Formula; Symmetry; System; Method; Remark; Net magnetic moment [μB per atom]; measured
MnFeB8 (manganese iron boride); C2/m; -; DFT (PBE); -; 0.05; -
corundum-type Cr2O3; -; (11-20) biaxial strain, ε∥ = +1%, ε⊥ = 0; DFT (PBE); -; 0.00; -
B2 FeCo; -; -; PW91; -; 2.26; saturation moment per atom 2.5 μB (ordered CsCl type, 298 K, atomically ordered, approximate value)
Fe2SnSi (iron tin silicide); P-6m2; at 6 GPa; DFT (r2SCAN); -; 0.90; -
Ca-Mn-Ga compound CaMn2Ga2; I4/mmm; -; vdW-DF2; -; 1.09; -
HfV4S5Se5; P3m1; at 4 GPa; PBE+D3(BJ); doubtful; 0.18; -
FeCoNi; P3m1; +2.4% shear strain between [0001] and [1-100]; DFT (r2SCAN); -; 1.79; unstrained Fe0.3333Co0.3333Ni0.3333 (alloy, Fm-3m): saturation moment per atom 1.7 μB (5 K, SQUID magnetometry)
InCo3BiS2 (indium cobalt bismuth sulfide); R-3m; (0001) in-plane biaxial strain of +1.5%; DFT (PBEsol); -; 0.12; -
Heusler MnFe2Al; Fm-3m; on the lattice of VFe2Al; DFT (r2SCAN); -; 1.63; unstrained MnFe2Al (Fm-3m): saturation moment per atom 0.395 μB (magnetization)
AgFeTaO4 (silver iron tantalum oxide); P4_322; -; DFT (r2SCAN); -; 0.00; -
Ba3Ru2SnO9 (barium ruthenium tin oxide); Cmmm; -; DFT (PBE); -; 0.28; -
BiTiAl2O6; R3; -; hybrid DFT (HSE06); -; 0.10; -
Li2MnFeO4; P2; -0.75% uniaxial strain along [010]; DFT (PBEsol); -; 0.00; -
CuMnVO4 (copper manganese vanadium oxide); Cmcm; -; PBE+U; -; 0.00; -
NaCoTi3O8 (sodium cobalt titanium oxide); Cm; -; PBE+U; -; 0.00; -
CrS2; P-3m1; +2.4% uniaxial strain along [1-100], other dimensions held; rev-vdW-DF2; -; 0.69; -
Cs2Na4Ni2O5 (cesium sodium nickel oxide); P4_2/mnm; -; PBE+U; -; 0.00; -
Co-Ag-Cu-In compound Co3AgCuIn; P-6m2; at 2.5 GPa; WC; -; 0.69; -
HfTi2VO8; Pmmm; +1% uniaxial strain along [001]; DFT (PBE); -; 0.08; -
inverse Heusler NiFe2Si; -; -; DFT-LDA; -; 1.03; saturation moment per atom 1.025 μB (inverse Heusler, Hg2CuTi type, SQUID magnetometry)
KCrS2; R-3m; -; DFT (PBE); -; 0.75; -
CrTi5ZrN7 (chromium titanium zirconium nitride); I4mm; +3.6% [001]/[100] shear strain; DFT (r2SCAN); -; 0.17; -
MnFe5; P2/m; +1% biaxial strain in the (010) plane; DFT (PBEsol); -; 1.89; -
Pb2FeTaO6 (lead iron tantalum oxide); P4/mmm; -; DFT (PBEsol); not the ground state; 0.36; -